Computed values

formula  space group  system  experiment  functional  remark  result
Li-In co-doped h-BN-like ZnO (16.7% Li, 16.7% In of cation sites), constrained to be planar  -  cell and ions relaxed to zero stress, single Zn32Li8In8O48 SQS cell  -  LDA  not checked against measurements  lattice constant a 3.428 Å; lattice constant c 4.425 Å
Zn-Hf co-doped h-BN-like AlN (8.33% Zn, 8.33% Hf of cation sites), constrained to be planar  -  +1% biaxial strain relative to the wurtzite phase's (0001) plane, one Al40Zn4Hf4N48 SQS cell  -  r2SCAN+rVV10  not checked against measurements  lattice constant a 3.193 Å; lattice constant c 4.468 Å
Ca-Nb co-doped h-BN-like GaN (25% Ca, 12.5% Nb of cation sites), constrained to be planar  -  cell and ions relaxed to zero stress, single Ga30Ca12Nb6N48 SQS cell  -  LDA  not checked against measurements  lattice constant a 3.514 Å; lattice constant c 4.547 Å
Zn-Hf co-doped h-BN-like GaN (8.33% Zn, 8.33% Hf of cation sites), constrained to be planar  -  +2% biaxial strain relative to the wurtzite phase's (0001) plane, one Ga40Zn4Hf4N48 SQS cell  -  r²SCAN  not checked against measurements  lattice constant a 3.292 Å; lattice constant c 4.876 Å
w-Al0.67Sc0.33N:(Hf,C) with Hf substituting 8.33% of cations and C substituting 8.33% of anions  -  cell and ions relaxed to zero stress, single Al28Sc16Hf4C4N44 SQS cell  -  PBEsol  not checked against measurements  lattice constant a 3.350 Å; lattice constant c 4.876 Å
LiF (lithium fluoride)  Fm-3m, No. 225  -  a = 4.027 Å (NaCl structure, 299 K)  RPBE  -  lattice constant a 4.152 Å
Ca/Ti co-doped zinc-blende Al0.67Sc0.33N (4.17% Ca and 4.17% Ti, as fractions of cation sites)  -  cell and ions relaxed to zero stress, single Al28Sc16Ti2Ca2N48 SQS cell  -  LDA  not checked against measurements  lattice constant a 4.535 Å
Si-doped wurtzite Zn0.67Mg0.33O with Si on 2.08% of cation sites and charge-compensating vacancies on 2.08% of cation sites  -  cell and ions relaxed to zero stress, single Zn30Mg16SiO48 SQS cell  -  r²SCAN  not checked against measurements  lattice constant a 3.247 Å; lattice constant c 5.163 Å
BaZrO3  Pm-3m  cubic perovskite structure  -  r²SCAN  -  lattice constant a 4.205 Å
ZB ZnO containing indium dopants on 12.5% of cation sites and compensating cation vacancies at a site fraction of 6.25%  -  cell and ions relaxed to zero stress, single Zn39In6O48 SQS cell  -  r2SCAN+rVV10  not checked against measurements  lattice constant a 4.559 Å
wurtzite GaN co-doped with Be (16.7% of cation sites) and Hf (16.7% of cation sites)  -  cell and ions relaxed to zero stress, single Ga32Be8Hf8N48 SQS cell  -  r2SCAN+rVV10  not checked against measurements  lattice constant a 3.200 Å; lattice constant c 5.075 Å
wurtzite AlN with Sr on 12.5% of the cation sites and Hf on 12.5% of the cation sites  -  stress-free, one quasi-random Al36Sr6Hf6N48 cell  -  r2SCAN+rVV10  not checked against measurements  lattice constant a 3.272 Å; lattice constant c 5.161 Å
layered hexagonal (held flat) AlN with Li on 8.33% of the cation sites and Si on 16.7% of the cation sites  -  stress-free, one quasi-random Al36Si8Li4N48 cell  -  r²SCAN  not checked against measurements  lattice constant a 3.279 Å; lattice constant c 4.093 Å
Mg,Ta-codoped polar orthorhombic Hf0.5Zr0.5O2 (Pca2₁) with 3.12% Mg and 6.25% Ta on the cation sites  -  cell and ions relaxed to zero stress, single Zr15Hf14Ta2MgO64 SQS cell  -  r²SCAN  not checked against measurements  lattice constant a 5.260 Å; lattice constant b 5.035 Å; lattice constant c 5.069 Å
CaTiO3-based perovskite alloy with 2 Sr on the Ca sublattice and 2 Zr on the Ti sublattice per 8 formula units  -  Cc (No. 9), one stress-free SQS cell, pseudocubic setting with a ≤ b ≤ c  -  LDA  not checked against measurements  lattice constant a 3.830 Å; lattice constant b 3.830 Å; lattice constant c 3.889 Å; volume per formula unit 57.04 Å³
wurtzite GaN co-doped with Sr (8.33% of cation sites) and Hf (8.33% of cation sites)  -  cell and ions relaxed to zero stress, single Ga40Sr4Hf4N48 SQS cell  -  r2SCAN+rVV10  not checked against measurements  lattice constant a 3.277 Å; lattice constant c 5.257 Å
zinc blende polymorph of AlN with an anion-site As fraction of 4.17%  -  σ = 0, Al48N46As2 supercell  -  r²SCAN  not checked against measurements  lattice constant a 4.421 Å
ZnO with 8.33% cation-site Co doping in the layered-hexagonal (h-BN-type) phase, layers held planar  -  cell and ions relaxed to zero stress, single Zn44Co4O48 SQS cell  -  r2SCAN+rVV10  not checked against measurements  lattice constant a 3.414 Å; lattice constant c 4.436 Å
YMg2Cu9  P63/mmc, No. 194  -  a = 5, c = 16.19 Å (hexagonal, ordered CeNi3-derived, 300 K, powder x-ray diffraction)  r²SCAN  -  lattice constant a 4.963 Å; lattice constant c 16.021 Å
polar orthorhombic (Pca21) Hf0.5Zr0.5O2 with Sr on 3.12% of the cation sites, compensating vacancies on 1.56% of the O sites and uncompensated vacancies on 3.12% of the O sites  -  stress-free, one quasi-random Zr16Hf15SrO61 cell  -  r2SCAN+rVV10  not checked against measurements  lattice constant a 5.239 Å; lattice constant b 5.050 Å; lattice constant c 5.084 Å
Be-Si co-doped h-BN-like GaN (25% Be, 25% Si of cation sites), constrained to be planar  -  cell and ions relaxed to zero stress, single Ga24Be12Si12N48 SQS cell  -  LDA  not checked against measurements  lattice constant a 3.101 Å; lattice constant c 4.633 Å
Sr/Hf co-doped zinc-blende AlN (16.7% Sr and 16.7% Hf, as fractions of cation sites)  -  cell and ions relaxed to zero stress, single Al32Sr8Hf8N48 SQS cell  -  r2SCAN+rVV10  not checked against measurements  lattice constant a 4.640 Å
polar orthorhombic (Pca21) Hf0.75Zr0.25O2 with Al on 6.25% of the cation sites and compensating vacancies on 1.56% of the O sites  -  stress-free, one quasi-random Hf23Zr7Al2O63 cell  -  r²SCAN  not checked against measurements  lattice constant a 5.255 Å; lattice constant b 5.019 Å; lattice constant c 5.055 Å
perovskite CaTiO3 supercell of 8 formula units with 1 Ti replaced by In and another 1 by Nb  -  most favorable arrangement found, cell and ions relaxed, space group P1, referred to pseudo-cubic axes a ≤ b ≤ c  -  r2SCAN+rVV10  not checked against measurements  lattice constant a 3.837 Å; lattice constant b 3.855 Å; lattice constant c 3.863 Å; volume per formula unit 57.13 Å³; mean bond angle at the anions that join octahedra 151.7 degrees; largest deviation of a cell angle from 90° 1.3 degrees